Li3SbNi2O6 in C2/c, -0.75% biaxial strain in the (100) plane
functional: PBE
largest on-site spin moment: 1.533 μB
ΔE vs. the undeformed cell: 1.125 meV/atom
mean in-plane normal stress in the tension-positive convention: -2.115 GPa
measured: Li3SbNi2O6 (C2/m): ordered moment 1.62 μB (for Ni, at a low temperature, by neutron diffraction, on a powder)

K₂Sn₂AsSb in P3m1, trigonal, -2% axial strain in the [1-100] direction
functional: PBE
unit-cell edge length a: 4.271 Å
cell parameter along the c axis: 13.13 Å
calculated density: 4.051 g/cm3
average nearest-neighbor distance ⟨dNN⟩: 3.041 Å
min. Sn–1NN distance: 2.781 Å
largest Sn–ligand distance in the first coordination shell: 2.899 Å

SrCdAsF in P4/nmm, tetragonal
functional: SevenNet-l3i5 (machine-learned potential)
remark: without LO-TO splitting
highest phonon wavenumber at q = 0 (without LO–TO splitting): 257 1/cm

RuPdNi₂Ge₄ in Pm, monoclinic
functional: PBEsol
average DOS within approximately ±0.2 eV of the Fermi level: 0.339 states/eV per atom

Pt3NiGeSi3 in Pm, at 7.5 GPa
functional: LDA+SOC
average DOS within approximately ±0.2 eV of the Fermi level: 0.271 states/eV per atom

TaVO₅ in P2₁/m, monoclinic, [100], [010] shear strain component = +4.5%
functional: SCAN
remark: doubtful
effective mass of electrons: 3.91 m₀

ScAlO₃ in I4/mcm, tetragonal
functional: r2SCAN
effective mass of electrons: 1.19 m₀

KO₄Cl in F-43m, cubic
functional: HSE06@PBE
calculated minimum direct band gap: 7.006 eV
measured: KO4Cl (Pnma): band gap 6.0 eV (approximate value)

WMo₃Te₈ in Pm, monoclinic, +3% equibiaxial strain in (001)
functional: r2SCAN
average DOS within approximately ±0.4 eV of the Fermi level: 0.340 states/eV per atom

In₂Al₅AsSb₄P₂ in Cm, monoclinic
functional: r2SCAN
effective mass of electrons: 0.40 m₀

HfZr3C2N2 in Cm
functional: LDA
average DOS within approximately ±0.2 eV of the Fermi level: 0.249 states/eV per atom

ZrTa₃Si₄ in Pmm2, orthorhombic
functional: LDA
average DOS within approximately ±0.2 eV of the Fermi level: 0.458 states/eV per atom

ZrTiO₄ in P-4m2, tetragonal, under an applied pressure of 8 GPa
functional: PBEsol
cell volume per atom: 10.0 A^3/atom

Hf₂Ti₂TaN₅ in Imm2, orthorhombic
functional: MACE-MPA-0 (machine-learned potential)
G_VRH: 111.5 GPa
Young's modulus E in the Hill approximation: 293.7 GPa
νH: 0.316
longitudinal wave speed cL in a polycrystal: 6.180 km/s
polycrystalline shear wave velocity: 3.203 km/s
θD from elastic constants: 483.7 K

ZrTiGe₂ in Pmma, orthorhombic, -1% equibiaxial strain in (001)
functional: PBEsol
cell volume per atom: 17.0 A^3/atom

Ni₃Cu₃Al₂ in R-3m, rhombohedral
functional: LDA
average DOS within approximately ±0.2 eV of the Fermi level: 0.514 states/eV per atom